First-principles data

## CsCl-type RhIn [Pm-3m, No. 221], biaxial ε∥ = -3%, (001) plane
DFT-LDA results
volume: 15.8 Å³ per atom
observed: unstrained RhIn (Pm-3m): volume = 16.32 Å³/atom (diffraction)